Calculations on TlMnBr₄ (No. 148) with DFT (r2SCAN) yield a formation energy of -0.95 eV per atom.
With r2SCAN+U+rVV10, we obtain for FeZrCl₆ (No. 15) a formation energy of -1.76 eV per atom.
Calculations on Li10Sm2Zn3 (I4/mmm) with DFT (r2SCAN) yield a formation energy of -0.10 eV per atom.
With DFT (PBE), we obtain for simple cubic As a formation energy of 0.12 eV per atom. Experimentally, As (yellow) has a formation enthalpy of 0.151 eV/atom (relative to gray arsenic).
With r2SCAN+rVV10, we obtain for LiMgAs (R-3m) a formation energy of -0.87 eV per atom.
Calculations on Gd(OH)Se (No. 11) with r2SCAN+rVV10 yield a formation energy of -2.17 eV per atom.
With DFT (PBEsol), we obtain for Ni7B3 (P63mc) a formation energy of -0.31 eV per atom.
Calculations on SrLu₂O₄ (No. 62) with r2SCANh yield a formation energy of -3.65 eV per atom.
With r2SCAN+rVV10, we obtain for Cs₂TlAsI₆ (No. 225) a formation energy of -0.94 eV per atom.
Calculations on ScMn6Sn6 (P6/mmm) with DFT (PBE) yield a formation energy of -0.09 eV per atom.
With r2SCAN+rVV10, we obtain for YNiBC (No. 129) a formation energy of -0.62 eV per atom.
With DFT (r2SCAN), we obtain for RbBaAlF₆ (No. 186) a formation energy of -3.85 eV per atom.
With hybrid DFT (HSE06), we obtain for Li2S (Pnma) a formation energy of -1.40 eV per atom. Experimentally, Li2S (Fm-3m) has a formation enthalpy of -441.4 kJ/mol (298 K).
Calculations on Cu₃BSe₃ (No. 146) with DFT (r2SCAN) yield a formation energy of -0.02 eV per atom.
With DFT (r2SCAN), we obtain for Er3Rh5Zn2 (R-3m) a formation energy of -0.78 eV per atom.
Calculations on K₃Lu₃Pt₂S₁₀ (No. 8) with r2SCAN+rVV10 yield a formation energy of -1.50 eV per atom.
Calculations on Th(TeO3)2 (P21/c) with DFT (r2SCAN) yield a formation energy of -2.13 eV per atom.
With DFT (r2SCAN), we obtain for Ca(N3)2 (Fd-3m) a formation energy of -0.06 eV per atom. Experimentally, Ca(N3)2 (Fddd) has a formation enthalpy of 3.5 kcal/mol (298 K).
Calculations on MgZrNi₂Sb₂ (No. 115) with DFT (PBE) yield a formation energy of -0.62 eV per atom.
Calculations on ZnCo₃Fe₈O₁₆ (No. 115) with r2SCAN+U yield a formation energy of -1.62 eV per atom.
Calculations on Mn2VSn (Fm-3m) with DFT (r2SCAN) yield a formation energy of -0.18 eV per atom.
With DFT (r2SCAN), we obtain for MgMn₂N₃ (No. 151) a formation energy of -0.72 eV per atom.
Calculations on Li₃CaCd₆ (No. 191) (NM calculation) with DFT (r2SCAN) yield a formation energy of -0.20 eV per atom.
With DFT (PBE), we obtain for Li₆CoAl₃ (No. 99) a formation energy of -0.18 eV per atom.
Calculations on Cr₅B₃ (No. 140) with DFT (r2SCAN) yield a formation energy of -0.28 eV per atom. When it is measured, the formation enthalpy is -248.9 kJ/mol (tetragonal, 298 K).
Calculations on AlP₂O₅N (No. 42) with DFT (r2SCAN) yield a formation energy of -2.32 eV per atom.
With DFT (r2SCAN), we obtain for defect chalcopyrite ZnGa2Se4 (I-4) a formation energy of -0.77 eV per atom.
Calculations on Li₁₁Ga₃ (No. 160) with DFT (PBE) yield a formation energy of -0.20 eV per atom.
Calculations on NaCoSnO4 (P-6) (no spin) with DFT (r2SCAN) yield a formation energy of -1.63 eV per atom.
Calculations on KB5O6(OH)4 (Aea2) with r2SCAN+rVV10 yield a formation energy of -2.11 eV per atom.
Calculations on Sr₃Cr₂W₂O₁₂ (No. 224) with r2SCAN+U yield a formation energy of -2.72 eV per atom.
Calculations on scheelite-type AgIO₄ with r2SCAN+rVV10 yield a formation energy of -0.18 eV per atom.